Calculated properties

crystal & symmetry & method & mean atomic volume [Å^3/atom] & experiment \\
\hline
SmRhO3 & Pnma & r2SCAN meta-GGA & 11.9 & volume = 11.81 Å³/atom (294 K, diffraction) \\
BiIn4Te3 & I4/mmm & r2SCAN+rVV10 & 29.7 & - \\
Hf$_{3}$Zr$_{3}$RhSb$_{2}$ & P$\bar{6}$2m & r2SCAN meta-GGA & 21.4 & - \\
Ag8Zn2Al & C2/m & r2SCAN meta-GGA & 16.4 & - \\
Cr23C6-type Ni$_{21}$Al$_{2}$B$_{6}$ & - & r2SCAN meta-GGA & 9.6 & - \\
La$_{3}$Zn$_{2}$Sb$_{3}$O$_{14}$ & R$\bar{3}$m & r2SCAN meta-GGA & 13.1 & - \\
Cs$_{2}$PbZrO$_{4}$ & Pmmn & r2SCAN meta-GGA & 23.4 & - \\
Li3Al2 & R-3m & r2SCAN meta-GGA & 16.2 & - \\
Rb2CoMnCl6 & R-3m & r2SCAN+U & 24.9 & - \\
V2Pd6Au & Fmmm & r2SCAN meta-GGA & 15.0 & - \\
Ni$_{3}$ZrS$_{3}$ & R$\bar{3}$ & r2SCAN meta-GGA & 14.9 & - \\
TlFe$_{2}$SnCl$_{8}$ & P1 & r2SCAN+U+rVV10 & 28.3 & - \\
Mg$_{3}$NiIn$_{3}$Ge$_{2}$ & P$\bar{6}$2m & r2SCAN meta-GGA & 19.7 & - \\
SrRu$_{4}$Ge$_{6}$ & I$\bar{4}$2m & r2SCAN meta-GGA & 17.9 & - \\
La$_{6}$MnBi$_{2}$ & P$\bar{6}$2m & r2SCAN+rVV10 & 33.8 & - \\
LaAu$_{2}$ZnGa$_{2}$ & P$\bar{3}$m1 & r2SCAN meta-GGA & 20.0 & - \\
Eu$_{2}$SeI$_{2}$ & R$\bar{3}$m & r2SCAN+rVV10 & 36.4 & - \\
Rb$_{2}$PaBr$_{2}$Cl$_{4}$ & I4/mmm & r2SCAN+rVV10 & 32.6 & - \\
Zr6PdTe2 & P-62m & r2SCAN meta-GGA & 21.9 & - \\
BiCdInS4 & Imma & r2SCAN+rVV10 & 24.8 & - \\
Cu$_{2}$AuGaS$_{4}$ & I$\bar{4}$2m & r2SCAN meta-GGA & 19.1 & - \\
Cs3Cd2PuCl9 & P-3m1 & r2SCAN+U & 31.6 & - \\
HfV14W & Cmmm & r2SCAN meta-GGA & 14.2 & - \\
Nb$_{2}$MnCo$_{9}$ & P4/mmm & r2SCAN meta-GGA & 11.9 & - \\